LaHfNO₂ (Pmma, #51), on the lattice of LaTiNO2
functional: GGA-PBE
calculated band-gap energy: 1.32 eV
observed: unstrained LaHfNO2 (Pnma): band gap = 3.35 eV

Ti₃W₃Al₂C₄ (P3m1, #156)
functional: r2SCAN meta-GGA
calculated band-gap energy: 0.00 eV

ordered Ba₀.₅Sr₀.₅HfO₃ (P4/mmm, #123)
functional: HSE06@PBE
calculated band-gap energy: 5.51 eV

Cs₂HgGeBr₆ (P4/mmm, #123), -3% biaxial strain in the (001) plane, other dimensions held
functional: DFT-LDA
calculated band-gap energy: 0.00 eV

Br2Cl3F3 (Cm), -3.6% uniaxial strain along [010], other dimensions held
functional: DFT-LDA
remark: doubtful: it relaxed to a cell whose proportions differ from the given one's by over 8%
calculated band-gap energy: 1.24 eV

SiO2 (C2/c), -1.5% biaxial strain in the (001) plane
functional: PBE+D3
calculated band-gap energy: 5.87 eV
observed: unstrained SiO2 (amorphous, fused silica): band gap = 8.9 eV

In₃P₂As (C222, #21)
functional: GGA-PBE
remark: doubtful: the gap is so narrow that the bands may be crossed or inverted
calculated band-gap energy: 0.13 eV

TaNbW2Te8 (P-6m2)
functional: DFT-LDA
calculated band-gap energy: 0.00 eV

hexagonal La₂O₃, +6.75% shear strain between [1-100] and [11-20]
functional: PBE0@PBE
remark: doubtful
calculated band-gap energy: 6.33 eV
observed: unstrained La2O3 (P-3m1): band gap = 5.5 eV

CaPbZr2O6 (Amm2)
functional: GW (G₀W₀@PBE)
calculated band-gap energy: 4.27 eV

HfSi3C4 (P3m1)
functional: HSE06 hybrid DFT
calculated band-gap energy: 1.61 eV

TiNbAl₂ (P3m1, #156)
functional: GGA-PBE
calculated band-gap energy: 0.00 eV